Simulation summary

formula	symmetry	system	theory	remark	result	lab value
monoclinic BiSbTe3	C2/m	ultrathin sheet, 2-layer stack	HSE06@PBE	-	computed band gap 0.8 eV	-
monoclinic Ge2ScSbTe5	Cm	(010) slab, 5.9 Å thick	DFT (PBE)	-	computed smallest direct gap 0.986 eV	-
PtPdSi	P-62m	(10-10) surface, 22.4 Å film	r2SCAN meta-GGA	-	density of states within about 0.2 eV of the Fermi level 0.216 states/eV per atom	-
monoclinic Si	C2/m	-	r2SCAN meta-GGA	-	lattice constant a 13.85 Å; lattice constant b 3.847 Å; lattice constant c 6.339 Å	-
NiO	Fm-3m	Li substituting for Ni, 25% Li	DFT-LDA	not the ground state	density of states within about 0.4 eV of the Fermi level 0.762 states/eV per atom; net spin moment of the cell 0.000 μB; largest spin moment on one atom 0.000 μB	-
A15 Ti3Ir	Pm-3n	Hf substituting for Ti, 16.7% Hf	DFT (PBEsol)	-	density of states within about 0.4 eV of the Fermi level 1.226 states/eV per atom	-
InCr3O4Cl4	-	ultrathin sheet	DFT-LDA	doubtful	ionization energy 5.7 eV	-
tetragonal Ce2BiO2	I4/mmm	-	DFT (PBEsol)	-	computed band gap 0.0 eV	-
zinc-blende CdS	F-43m	(110) surface, 6.2 Å film	DFT (PBEsol)	-	surface energy 0.5 J/m²	-
orthorhombic PdNiGe2	Pmn2_1	(100) slab, 5.3 Å thick	DFT (PBE)	-	density of states within about 0.2 eV of the Fermi level 0.448 states/eV per atom	-
orthorhombic PdNiSi2	Pmc2_1	(010) slab, 17.5 Å thick	DFT (PBE)	doubtful: it includes the strain energy of another functional's geometry	surface energy 1.7 J/m²	-
monoclinic NiPS3	C2/m	neutral P antisite on the Ni site, periodic cell with 30 atoms	PBE+D3(BJ)	doubtful: the moment doesn't fit the electron count, so bands are partly filled on this k-mesh	computed widest gap near the Fermi level 0.404 eV; computed gap between filled and empty levels 0.000 eV	undoped NiPS3 (monoclinic layered, C2/m): band gap = 1.8 eV (single crystal, spectroscopic ellipsometry)
CoNiRuSi6	Imm2	-	DFT (PBEsol)	-	volume 13 Å³ per atom	-
tetragonal CaCu2Si2	I4/mmm	Ge-on-Si substitution, 25% Ge-doped	DFT (PBE)	doubtful	change in volume per atom 2.026 %	-
fluorite CaF2	-	(111) slab, 18.8 Å thick	r2SCAN meta-GGA	-	surface energy 0.5 J/m²	surface energy = 0.45 J/m² (single crystal, (111) face, low temperature, cleavage)
Cu2AgTeS3Cl	Cm	-	PET-OMat-S+D3(BJ) (machine-learned potential)	-	shear modulus (Hill average) 18.62 GPa; Young's modulus (Hill average) 50.24 GPa; highest zone-centre vibration of the computed cell 347.7 cm⁻¹; energy of mixing from Cu3TeS3Cl and Ag3TeS3Cl in the R3m structure -3.867 meV/atom; Poisson's ratio (Hill average) 0.349; longitudinal speed of sound in a polycrystal 4.027 km/s	-